Volume, by material and method

### SrCu2Ga (R-3m)
| source | value | notes |
|---|---|---|
| lab | 20.96 Å³/atom | diffraction |
| PBE | 21.33 Å³/atom | calculated |
| PBEsol | 20.26 Å³/atom | calculated |
| r²SCAN | 20.73 Å³/atom | calculated |

### CsAg5Se3 (P42/mnm)
| source | value | notes |
|---|---|---|
| lab | 24.30 Å³/atom | diffraction |
| HSE06 | 25.42 Å³/atom | calculated |

### C2H4Li2N2O6S (P21/c)
| source | value | notes |
|---|---|---|
| lab | 9.63 Å³/atom | 110 K, diffraction |
| r2SCAN+rVV10 | 9.36 Å³/atom | calculated |

### NaWO2(PO4) (P21/c)
| source | value | notes |
|---|---|---|
| lab | 12.79 Å³/atom | diffraction |
| r²SCAN | 12.72 Å³/atom | calculated |